Simulation summary

Mg2CdSe2Te (Cmc21) (-3% uniaxial strain along [100]) was studied in DFT-PBEsol, where its energy relative to the unstrained structure equals 3.329 meV/atom and its uniaxial stress (+ tensile, − compressive) equals -1.247 GPa.

tetragonal VBaO2H (P4/mmm) was studied in SevenNet-l3i5 (machine-learned potential), where its lowest ω_opt(Γ) (< 0 if imaginary) equals -584.2 cm⁻¹.

tetragonal PdRb2H2 (I4/mmm) was studied in DFT (LDA), where its theoretical minimum direct band gap equals 1.147 eV.

Within HSE06+D3(BJ), monoclinic SiP (C2/m) (under uniaxial strain of +3% in the [010] direction) is found to have a lowest ω_opt(Γ) (< 0 if imaginary) of 101.5 cm⁻¹.

CuAu-I ordered GaInAs2 (P-4m2) (under uniaxial strain of +1% in the [001] direction) was studied in SCAN+rVV10, where its mean atomic volume equals 25.4 Å^3/atom.

Sn2S2SeTe (P3m1) was studied in DFT-PBEsol (remark: doubtful: it includes the strain energy of another functional's geometry), where its enthalpy of formation equals -0.25 eV atom⁻¹.

Within DFT-PBEsol, monoclinic Al2In4NSbAs4 (Pm) (under uniaxial strain of +1.5% in the [100] direction) is found to have a mean atomic volume of 24.9 Å^3/atom.

orthorhombic SnInAg (Ima2) was studied in optPBE-vdW, where its DOS near EF (about ±0.2 eV) equals 0.448 states/eV per atom.

In the lab, unstrained WCo3 (P63/mmc) shows a volume of 11.69 Å³/atom (diffraction). D019 WCo3 (P63/mmc) (-3% biaxial strain in the (10-10) plane) was studied in BEEF-vdW (remark: doubtful), where its mean atomic volume equals 11.2 Å^3/atom.

MgScPt (Cmcm) was studied in DFT-PBEsol, where its bulk modulus B equals 106 GPa.

monoclinic Cd2Pb4S3Se3 (C2/m) was studied in DFT-PBEsol (remark: doubtful: the gap is so narrow that the bands may be inverted), where its orientationally averaged effective hole mass (harmonic average) equals 0.214 mₑ.

Within DFT-PBEsol, tetragonal ZnTiSc (P4/nmm) is found to have a DOS near EF (about ±0.2 eV) of 0.922 states/eV per atom, a Hill-averaged shear modulus GH of 46.59 GPa, a Young's modulus E in the Hill approximation of 119.4 GPa, an elastic stiffness constant C11 of 130.8 GPa, an elastic stiffness constant C12 of 58.15 GPa and an elastic stiffness constant C13 of 80.02 GPa.

Within SG4, orthorhombic CuNiRhZr (Pmmm) (under uniaxial strain of +3% in the [001] direction) is found to have a theoretical energy gap of 0.00 eV.

In the lab, HgSe (F-43m) shows a volume of 28.15 Å³/atom (diffraction). Within DFT (r2SCAN), tiemannite (HgSe) is found to have a mean atomic volume of 29.6 Å^3/atom.

Within PET-OMAD-S+D3(BJ) (machine-learned potential), rhombohedral Zn2HgBeS4 (R3m) (remark: without LO-TO splitting) is found to have an ω_max(Γ) of 610 cm⁻¹.

Within hybrid DFT (HSE06), BeZn3S4 (I-42m) is found to have a theoretical minimum direct band gap of 3.920 eV.

Within DFT (LDA), hexagonal AlNbMn (P63/mmc) is found to have an electron spin polarization in an energy window around EF of -19.19 % and a largest local spin magnetic moment μ_spin of 2.334 μ_B.

Within DFT-PBEsol, ZrRuRhGa (F-43m) is found to have an isotropic Poisson ratio (VRH) of 0.303, a polycrystalline longitudinal elastic wave velocity vl of 5.802 km/s, a transverse elastic wave velocity in the polycrystal of 3.083 km/s and a θD from the mean sound velocity of 414.9 K.

Within WC, tetragonal Ti4CN2 (I4/mmm) is found to have a DOS near EF (about ±0.2 eV) of 0.605 states/eV per atom.

Within DFT-PBEsol, tetragonal ZrSrO2Te (P4mm) is found to have a theoretical minimum direct band gap of 1.748 eV.

orthorhombic TiGeSi2O8 (Immm) was studied in r2SCAN+D3(BJ), where its ε(0) equals 19.3.

Within DFT-PBEsol, cubic InCa3O (Pm-3m) (P = 2 GPa) is found to have a DOS near EF (about ±0.2 eV) of 0.726 states/eV per atom, a directionally averaged bare plasma frequency of 3.583 eV and an orientationally averaged ρλ figure of merit of 15.20 10⁻¹⁶ Ω m².

Within DFT (r2SCAN), Cu2CdGeSe3Te (Cm) (-1% uniaxial strain along [010]) is found to have a lowest ω_opt(Γ) (< 0 if imaginary) of 45.66 cm⁻¹.

tetragonal MgAuCa2 (P4/mmm) was studied in DFT-PBEsol, where its elastic stiffness constant C13 equals 33.50 GPa, its elastic stiffness constant C33 equals 53.74 GPa, its elastic stiffness constant C44 equals 29.59 GPa, its directionally averaged bare plasma frequency equals 5.261 eV, its Drude plasma frequency for light polarized in the basal plane equals 5.354 eV and its free-carrier plasma energy in the c direction equals 5.070 eV.

orthorhombic AlCo3W2 (Cmmm) (-3.6% biaxial strain parallel to (001), zero out-of-plane strain) was studied in DFT-PBEsol, where its theoretical energy gap equals 0.00 eV.

Within DFT (r2SCAN), tetragonal IrMnSrP2 (I-4m2) is found to have a theoretical energy gap of 0.00 eV.

As measured, Al0.5In0.5P (alloy, F-43m) has a smallest direct gap of 2.69 eV (film, 5 K). tetragonal AlInP2 (P-4m2) (P = 1.5 GPa) was studied in MS0, where its theoretical minimum direct band gap equals 1.947 eV.

rhombohedral Zn4HgS4Se (R3m) was studied in DFT (r2SCAN), where its average electron effective mass equals 0.14 mₑ.

orthorhombic PdPtHf2 (Cmmm) was studied in SCAN, where its theoretical energy gap equals 0.00 eV.

Within PET-OMat-S (machine-learned potential), hexagonal CuPdLa2Ge2 (P-6m2) is found to have a bulk modulus B of 76 GPa.

Within r2SCAN-L, rhombohedral Ga4InP4Sb (R3m) (remark: doubtful: it includes the strain energy of another functional's geometry) is found to have an enthalpy of formation of -0.36 eV atom⁻¹.

Within PET-OMAD-S (machine-learned potential), SrScAg2 (P4/mmm) is found to have a mean atomic volume of 23.3 Å^3/atom.